Simulation summary

wurtzite InAs (space group P63mc) | DFT (r2SCAN) (remark: doubtful: the gap is so narrow that the bands may be crossed or inverted) | computed band gap Eg: 0.1 eV; vs measured: InAs (wurtzite, P63mc): band gap = 0.48 eV (nanostructure, 10 K, polarized photocurrent spectroscopy)
KLaSn2O6 (space group P4/mmm), -0.8% biaxial strain in the (100) plane | DFT (PBEsol) | ΔE vs. the undeformed cell: 2.061 meV per atom | mean biaxial stress (tension positive): -2.849 GPa
CrMoO6 (space group P4/mmm), at 7.5 GPa | vdW-DF-cx | density of electronic states g(E) within roughly 0.2 eV on either side of the Fermi level: 0.433 states/eV per atom
Mg4As2Se (space group P-6m2) | revTPSS | electron band mass: 0.14 m_e